Simulation summary

| compound | space group | expt. | method | result |
|---|---|---|---|---|
| c-Zr$_{3}$N$_{4}$ | - | - | mBEEF | energy of formation -1.67 eV/atom |
| MgYPdAu | F-43m | - | HSE06 hybrid DFT | volume 19.9 Å³/atom |
| anti-K2NiF4-type Ca$_{4}$Sb$_{2}$O | - | volume = 25.53 Å³/atom (diffraction) | DFT-LDA | volume 23.9 Å³/atom |
| NiCu | Amm2, #38 | - | DFT (PBEsol) | net moment 0.10 μB/atom |